| Crystal | Symmetry | experiment | Theory | Bulk modulus B [GPa] |
|---|---|---|---|---|
| A15 V3Ge | Pm-3n | bulk modulus 170 GPa (300 K) | optB86b-vdW | 194 |
| Al | #225 | bulk modulus 75.2 GPa (isothermal) | optB86b-vdW | 78 |